Computed values

TiVW₂N₂ [Imm2] / vdW-DF / average DOS within approximately ±0.2 eV of the Fermi level 0.498 states/eV per atom
Ga2BP3 [P3m1] / LMBJ / mh* (harmonic average over directions) 0.303 m_0
β-NaFeO2-type MgSiN₂, +2.4% uniaxial strain parallel to [100] / LDA / relative permittivity εr (electronic contribution, averaged over directions) 4.343 / long-wavelength index of refraction (isotropic average) 2.084
Be5Pd [F-43m] / TPSS / formation energy -0.31 eV/atom
Ni₃Au₃Ag₂ [Fmm2] / PBEsol+DMFT / maximum dynamically screened moment of a d shell in the paramagnetic state 0.488 μB / instantaneous d-shell moment (maximum over sites) 1.006 μB / mass enhancement factor 2.871
SeO₂ [P2₁2₁2₁] / TASK / theoretical minimum direct band gap 4.196 eV
MoVS2Se2 [P3m1], at 3 GPa / PBEsol+SOC / average DOS within approximately ±0.2 eV of the Fermi level 0.351 states/eV per atom / largest local spin magnetic moment μ_spin 0.649 μB / maximum absolute local orbital moment 0.002 μB
ZnZrO3 [R-3] / TASK / me* 2.21 m_0
WVMo₂S₈ [P6̄m2] / r2SCAN+D3(BJ) / density 5.314 g/cm³ / ⟨dNN⟩ 2.389 angstrom / a 3.169 angstrom / c 24.55 angstrom / average distance from the V site to its 6 nearest neighbors 2.352 angstrom
Mg₂Cd₂HgSeTe₄ [Cm] / r2SCAN / me* 0.13 m_0
Na2BiOF5 [I4mm] / PBEsol / me* 0.84 m_0
β-cristobalite SiO₂ [I4̄2d], ε_biax = +3% in the (110) plane / HSE06 / theoretical minimum direct band gap 7.306 eV / strain energy 7.637 meV per atom / mean biaxial stress (tension positive) 2.611 GPa [experimental value: unstrained SiO2 (P42/mnm): optical gap = 8.75 eV (single crystal, 290 K, optical absorption threshold)]
BaHfS₃ [Cmmm] / PBEsol / formation energy -1.86 eV/atom
PtAuAg₂ [P6̄m2] / PBEsol / ab-plane ρ × λ 7.948 10⁻¹⁶ Ω m² / product of resistivity and electron mean free path along the c direction 14.34 10⁻¹⁶ Ω m² / Poisson's ratio (Hill) 0.373 / longitudinal wave velocity of the polycrystalline aggregate 3.879 km s⁻¹ / transverse sound velocity vt of the polycrystalline aggregate 1.743 km s⁻¹ / θD^el 231.4 K
Ba₂SrWO₆ [Fm3̄m] / HSEsol (remark: without LO-TO splitting) / highest phonon wavenumber at q = 0 (without LO–TO splitting) 885 1/cm
Sr₃Ga₄ [Immm] / r2SCAN / a 4.328 angstrom / unit cell dimension b 4.786 angstrom / c 19.48 angstrom / density 4.459 g/cm³ / ⟨dNN⟩ 2.886 angstrom